B5 P3 Sb2 in R3m, #160 by r2SCAN → lowest optical phonon at the zone centre (negative if imaginary) 83.56 cm⁻¹
C1 Ge2 Si1 in Pmm2, #25, -1.5% (001) biaxial strain by WC → density of states within about 0.2 eV of the Fermi level 0.227 states/eV per atom, mean Fermi velocity 9.426 10⁵ m/s
Co1 Rh1 Ru2 in P2/m, #10 by r2SCAN → electron-phonon coupling constant λ 0.525, electrons' mean free path at 300 K 5.216 nm
Ag2 S2 Sn1 Te1 in Imm2, #44 by PBEsol → lowest optical phonon at the zone centre (negative if imaginary) 30.88 cm⁻¹
Al1 Mg1 Pt6 in Fm-3m, #225 by EAM (force field) → lowest optical phonon at the zone centre (negative if imaginary) 61.08 cm⁻¹
Br1 Cs1 F2 in Pnnm, #58, +1.5% (010) biaxial strain by r2SCAN → lowest optical phonon at the zone centre (negative if imaginary) 25.87 cm⁻¹, mean electronic relative permittivity 2.248, long-wavelength refractive index (mean over directions) 1.499
W3Si4 in I4/mmm by optPBE-vdW → energy of formation -0.2 eV/atom
10H-SiC in P3m1, #156, external pressure of 12 GPa by PET-MAD-S 1.6 (machine-learned potential) → volume 10 Å³/atom; vs measured: SiC (P3m1) at ambient pressure: volume 10.34 Å³/atom (diffraction)
Bi1 O4 Ta1 in Pnc2, #30 by r2SCAN → static permittivity 45; vs measured: Bi1 O4 Ta1 (phase not stated): static permittivity 43.5 (ceramic, at microwave frequency)
LaAg2Al3 in P6/mmm by MS-PBEl → density of states within about 0.2 eV of the Fermi level 0.287 states/eV per atom
ordered In0.25Al0.75P in P3m1, #156 by r2SCAN → energy of formation -0.6 eV/atom
CuPt-ordered GaP0.5As0.5 in R3m, #160, +0.5% (0001) biaxial strain by PBEsol+D3 → calculated smallest direct gap 0.937 eV; vs measured: GaP0.5As0.5 (alloy, F-43m): smallest direct gap 2.04 eV (polycrystal, 1e+17 carriers per cm³, 300 K, electroreflectance)